Simulation summary

With DFT (r2SCAN), we obtain for Dy₃SrSi₄ (space group P2₁/m, no. 11) (remark: 4f moments left out) a magnetic moment of 0.00 μB/atom.

Measurements on GdAlO3 (Pnma) find a density of 7.44 g/cm³ (perovskite, from unit-cell volume). With DFT (r2SCAN), we obtain for gadolinium aluminate perovskite (space group Pnma, no. 62) a density of 7.45 g/cm3, an energy relative to competing phases of -20 meV/atom and an E_coh per atom of 6.80 eV/atom.

With DFT (r2SCAN), we obtain for the (101̄) surface of YNdB₂N₄ (space group C2, no. 5) a surface energy γ of 1.44 J/m^2.

With r²SCAN+rVV10, we obtain for YRu3O9 (space group Cmc21) a magnetic moment of 0.00 μB/atom.

Calculations on InTi₇B₁₂Sb (space group P3m1, no. 156) with DFT (r2SCAN) yield a density of 5.32 g/cm3, an energy relative to competing phases of 46 meV/atom, an E_coh per atom of 6.30 eV/atom and an electronic DOS g(E_F) of 0.16 per eV per atom.

With DFT (r2SCAN), we obtain for YLiTe₂ (space group R3̄m, no. 166) a density of 5.03 g/cm3, an energy relative to competing phases of -28 meV/atom and an E_coh per atom of 4.10 eV/atom.

With r²SCAN+rVV10, we obtain for ZnKHTe (space group P6₃mc, no. 186) a magnetic moment of 0.00 μB/atom.

Experimentally, Zn2SbN3 (alloy, P63mc) has a band gap of 1.55 eV (film, 4.25 K, near-band-edge photoluminescence). Calculations on wurtzite-derived zinc antimony nitride with HSEsol yield a calculated band gap of 1.62 eV.